Simulation summary

Formula & Symmetry & Case & Functional & Remark & Top optical phonon [cm-1] & experiment \\
\hline
intermetallic NbNiCu & I4mm, No. 107 & - & MACE-MPA-0 (machine-learned potential) & without LO-TO splitting & 227 & - \\
In2Ga2AsP3 & P3m1 & - & PET-OMAD-S (machine-learned potential) & without LO-TO splitting & 351 & - \\
Cu3AsSe4 & P-43m & at 1.5 GPa & r2SCAN & without LO-TO splitting & 221 & - \\
S1 Se1 Te2 Zr2 & P3m1, No. 156 & - & r2SCAN+D3(BJ) & without LO-TO splitting & 312 & - \\
Li$_2$MgI$_4$ (lithium magnesium iodide) & C2/m, No. 12 & - & PET-OMat-S (machine-learned potential) & without LO-TO splitting & 304 & - \\
intermetallic SrMgPdZn & R3m, No. 160 & - & PBEsol & without LO-TO splitting & 301 & - \\
AlSb & F-43m & -1.5% biaxial strain in the (110) plane & PBEsol & without LO-TO splitting & 321 & unstrained AlSb (F-43m): highest zone-centre phonon = 319 cm⁻¹ (infrared reststrahlen reflectivity) \\
Pb$_2$SnSe$_3$ (lead tin selenide) & Immm, No. 71 & - & r2SCAN & without LO-TO splitting & 130 & - \\
Ca$_4$SrO$_5$ (calcium strontium oxide) & I4/m, No. 87 & - & PET-MAD-S 1.6 (machine-learned potential) & without LO-TO splitting & 410 & - \\
Ge1 Pt10 Si1 & P$\bar{1}$, No. 2 & - & r2SCAN & without LO-TO splitting & 416 & - \\
Al2 N1 P1 & Pmc2$_1$, No. 26 & - & SevenNet-l3i5+D3(BJ) (machine-learned potential) & without LO-TO splitting & 606 & - \\
Cd3 Se2 Te1 & P3m1, No. 156 & +3% equibiaxial strain in (0001), other strain components zero & bond-order (force field) & without LO-TO splitting & 203 & - \\